Computed values

copper antimony diselenide (CuSbSe₂) [No. 11] by r²SCAN+rVV10 (remark: doubtful: it includes the strain energy of another functional's geometry) => energy difference ΔE with respect to the P4mm phase -126.5 meV atom⁻¹
Ti₄FeIr₂Ni [No. 166] by PBEsol => atomic volume 13.8 Å3/atom
Al3GaSe6 [R3] by PBE => bulk modulus B0 71 GPa
Cu2ZrP2 [P-3m1] by PBEsol+SOC => density of states within about 0.2 eV of the Fermi energy 0.144 states/eV per atom
CaCo₂O₄ [No. 63] by LDA (remark: doubtful: it includes the strain energy of another functional's geometry) => energy difference ΔE with respect to the Pnma phase 128.0 meV atom⁻¹
TiNiSi₂ [No. 123], (001) biaxial strain, ε = -2% by PBE => atomic volume 12.6 Å3/atom
cesium silver indium chloride double perovskite, uniaxial strain ε = +2% along [111] by PBEsol (remark: doubtful) => low-frequency dielectric constant 10.1
MoTi₃NbN₅ [No. 107] by PET-OMat-S (machine-learned potential) => atomic volume 10.0 Å3/atom
LaSc₂BiO₆ [No. 155] by MACE-MPA-0 (machine-learned potential) => ΔHf -3.05 eV atom⁻¹
NiFe [No. 187] by PBE => atomic volume 11.3 Å3/atom [experimental value: NiFe (P4/mmm): volume 11.49 Å³/atom (diffraction)]
Ge₂STe [No. 8], at a pressure of 2 GPa by r²SCAN => calculated Eg^dir 0.571 eV
ZrTi₃O₈ [No. 12], at a pressure of 12 GPa by GW (G₀W₀@PBE) => calculated Eg^dir 3.833 eV
KB₂C₆ [No. 38], uniaxial strain ε = +1% along [010] by PBE => density of states within about 0.2 eV of the Fermi energy 0.227 states/eV per atom, stress along the uniaxial loading direction (positive for tension) 3.252 GPa
tetragonal SrSnO3 [I4/mcm] by r²SCAN => volumetric mass density 6.342 g cm⁻³, average nearest-neighbour interatomic distance 2.165 Å, unit cell dimension a 5.685 Å, c 8.241 Å, shortest distance between tin and a neighbouring atom 2.053 Å [experimental value: SrSnO3 (perovskite, Pnma): density 6.434 g/cm³ (from unit-cell volume)]
cupric oxide (CuO) [No. 131], (001) biaxial strain, ε = -0.8% by r²SCAN => atomic volume 10.7 Å3/atom [experimental value: unstrained CuO (C2/c): volume 10.11 Å³/atom (diffraction)]
Sr₂HfZrO₆ [No. 124] by RPBE => calculated Eg^dir 3.944 eV
Ruddlesden-Popper Sr2HfO4 [I4/mmm] by optB88-vdW => lowest optical phonon frequency at Γ (imaginary shown as negative) 48.64 1/cm
rhombohedral perovskite BiAlO₃, (0001) biaxial strain, ε = -2.25% by r²SCAN => strain energy Es 16.06 meV atom⁻¹, ⟨σ∥⟩ (tension positive) -10.34 GPa
Fe₇Co [No. 229], (001) biaxial strain, ε = +2% by PBEsol => density of states within about 0.2 eV of the Fermi energy 0.819 states/eV per atom, spin polarisation of the electronic states near the Fermi level 27.55 %, largest on-site spin moment 2.371 Bohr magnetons, strain energy Es 7.974 meV atom⁻¹, ⟨σ∥⟩ (tension positive) 5.864 GPa
Ba2ZrTiO6 [P4mm] by PBEsol+U (remark: doubtful: it includes the strain energy of another functional's geometry) => energy difference ΔE with respect to the P4/mmm phase 0.89 meV atom⁻¹
NiWO4 [P2/c], spins ferromagnetic by BLYP => calculated band-gap energy 0.56 eV [experimental value: NiWO4 (P2/c): optical gap 3.0 eV (from a Tauc plot that assumes an indirect gap, at room temperature, by optical absorption, on a platelet of compacted powder)]
MgO [Fm-3m] by PBE+D3(BJ) => volumetric mass density 3.610 g cm⁻³, average nearest-neighbour interatomic distance 2.101 Å, unit cell dimension a 4.201 Å, average Mg-site bond length (2 nearest neighbors) 2.101 Å [experimental value: density 3.58 g/cm³ (periclase, 298 K), a = 4.21 Å (face-centered cubic, single crystal)]
Hg₂Ge₂N₃Cl₃ [No. 146] by PET-OMAD-S (machine-learned potential) => atomic volume 17.0 Å3/atom
Ag₃NiB₂O₆ [No. 14] by PBE+U => unit cell dimension a 5.244 Å, unit cell dimension b 6.436 Å, c 9.916 Å, conventional-cell β 121.1 degrees